DFT results

- Sn2Bi2STe4 in P-3m1: DFT-HSE06 theoretical smallest direct gap 0.667 eV, hole mass (harmonic mean over directions) 0.142 m_e
- NbWSiP in Imm2: r2SCAN+D3(BJ)-ATM density of states within about 0.2 eV of the Fermi level 0.164 states/eV per atom, mean Fermi velocity 3.795 10⁵ m/s
- TaMoRuPt in Pmmm: OFR2 theoretical band gap 0.00 eV
- VTaNbIr in F-43m: optB88-vdW lowest optical phonon at the zone centre (negative if imaginary) 143.9 cm⁻¹
- RuAgO4 in I-4: DFT-r2SCAN (remark: doubtful: it relaxed to a cell whose proportions differ from the given one's by over 8%) density of states within about 0.2 eV of the Fermi level 0.539 states/eV per atom, spin polarisation near the Fermi level 90.69 %, largest spin moment on one atom 0.477 μB
- RhPdZnAl in P4mm: rVV10 volume 14.3 Å³/atom
- orthorhombic PtSi in Pnma, +6.75% shear strain between [010] and [100]: AM05+SOC density of states within about 0.2 eV of the Fermi level 0.262 states/eV per atom
- YZnSn2 in P4/nmm, (001) in-plane biaxial strain of +0.5%: DFT-HSE06 (remark: without LO-TO splitting) top optical phonon 180 cm-1
- Ba4Y3LuO10 in Cm: DFT-PBEsol lowest optical phonon at the zone centre (negative if imaginary) 62.84 cm⁻¹, mean electronic relative permittivity 4.080, long-wavelength refractive index (mean over directions) 2.020
- VTaAl6 in P4/mmm: PET-MAD-S 1.6 (machine-learned potential) elastic constant C44 103.7 GPa, Poisson's ratio (Hill average) 0.183, longitudinal speed of sound in a polycrystal 7.032 km/s, transverse speed of sound in a polycrystal 4.380 km/s, elastic Debye temperature 582.4 K
- L10 VPt, -1% uniaxial deformation along [001]: PBEsol+D3(BJ)-ATM (remark: without LO-TO splitting) top optical phonon 251 cm-1
- ordered AgAlSe1.5Te0.5 in C2, (001) in-plane biaxial strain of -3%: DFT-PBEsol (remark: without LO-TO splitting) top optical phonon 363 cm-1
- CsPbInCl6 in P312, -1.6% uniaxial deformation along [11-20]: DFT-PBEsol energy relative to the unstrained cell 0.247 meV/atom, uniaxial stress, positive in tension -0.132 GPa
- Ti2ZnAl in P4/mmm: DFT-PBEsol elastic constant C13 99.24 GPa, elastic constant C33 166.3 GPa, elastic constant C44 113.3 GPa, Drude plasma energy (mean over directions) 4.107 eV, Drude plasma energy (in the basal plane) 4.514 eV, Drude plasma energy (along c) 3.138 eV
- YZr4O9 in P1: DFT-PBEsol (remark: without LO-TO splitting) top optical phonon 647 cm-1
- ZrNbSe4 in I-4m2: DFT-r2SCAN density of states within about 0.2 eV of the Fermi level 0.484 states/eV per atom, Drude plasma energy (mean over directions) 2.518 eV, Drude plasma energy (in the basal plane) 2.871 eV, Drude plasma energy (along c) 1.596 eV, resistivity times mean free path, ρλ (mean over directions) 28.90 10⁻¹⁶ Ω m², resistivity times mean free path, ρλ (in the basal plane) 22.47 10⁻¹⁶ Ω m²
- γ-indium monoselenide in R3m, -3% uniaxial deformation along [1-100]: evGW@r2SCAN theoretical band gap 1.75 eV; vs lab value: unstrained InSe (γ, R3m): band gap 1.25 eV (single crystal, 298 K, PL peak energy, exfoliated multilayer flake about 20 nm thick, photoluminescence)
- ordered BiSeBr0.75Cl0.25 in Cm: r2SCAN+D3(BJ) mean electron mass 0.35 m_e
- NaCaBi in F-43m: SCAN volume 34.8 Å³/atom
- HBr phase III in Cmc21, at 1.5 GPa: PET-MAD-S 1.6+D3(BJ) (machine-learned potential) volume 19.2 Å³/atom; vs lab value: HBr (Cmc21) at ambient pressure: volume 23.36 Å³/atom (diffraction)
- CsNdSe2 in R-3m: DFT-PBEsol largest spin moment on one atom 2.950 μB
- delafossite PdCoO2 in R-3m, +2.4% shear strain between [11-20] and [1-100]: DFT-r2SCAN density of states within about 0.2 eV of the Fermi level 0.127 states/eV per atom, Drude plasma energy (mean over directions) 3.768 eV, resistivity times mean free path, ρλ (mean over directions) 23.25 10⁻¹⁶ Ω m², energy relative to the unstrained cell 1.736 meV/atom, shear stress 2.391 GPa; vs lab value: unstrained PdCoO2 (R-3m): plasma energy 4.09 eV (single crystal, in the basal plane, Drude fit to the optical conductivity)
- Na2LiBi in P63/mmc: DFT-PBEsol density 4.038 g/cm³, mean distance to the nearest neighbour 3.061 Å, lattice constant a 5.048 Å, lattice constant c 9.761 Å, mean distance from the Bi site to its 11 nearest neighbours 3.205 Å
- ordered Cd0.25Hg0.75S0.75Te0.25 in R3m: DFT-HSE06 energy of formation -0.32 eV/atom
- CdHg4S3Te2 in Cm: r2SCAN+D3(BJ)-ATM+SOC (remark: doubtful: it includes the strain energy of another functional's geometry) energy of formation -0.31 eV/atom
- Na4BaP2 in R-3m: DFT-PBEsol elastic constant C13 14.83 GPa, elastic constant C33 48.58 GPa, elastic constant C44 16.81 GPa, Poisson's ratio (Hill average) 0.245, longitudinal speed of sound in a polycrystal 4.495 km/s, transverse speed of sound in a polycrystal 2.613 km/s
- NbCoMo4 in Cmm2, (001) in-plane biaxial strain of +1.6%: DFT-r2SCAN lattice constant a 3.289 Å, lattice constant b 4.386 Å, lattice constant c 12.73 Å, density 9.687 g/cm³, mean distance to the nearest neighbour 2.607 Å, shortest distance from Co to its first shell of neighbours 2.467 Å
- Hf2SSe3 in Pm: r2SCAN+D3(BJ) hole mass (harmonic mean over directions) 0.291 m_e
- Y2CuAgC in P4/mmm: DFT-PBEsol elastic constant C33 222.0 GPa, elastic constant C44 35.37 GPa, Poisson's ratio (Hill average) 0.305, longitudinal speed of sound in a polycrystal 4.985 km/s, transverse speed of sound in a polycrystal 2.639 km/s, elastic Debye temperature 333.2 K
- Ge3Si11 in R3m, +2.4% uniaxial deformation along [1-100], cell otherwise fixed: DFT-HSE06 theoretical smallest direct gap 1.650 eV, energy relative to the unstrained cell 6.832 meV/atom, uniaxial stress, positive in tension 4.347 GPa
- CaCu2Zn2 in I4/mmm: DFT-HSE06 energy of formation -0.14 eV/atom
- ordered Cd0.5Zn0.5PbSb0.5P1.5 in P1, pressurized to 8 GPa: r2SCAN+SOC density of states within about 0.2 eV of the Fermi level 0.017 states/eV per atom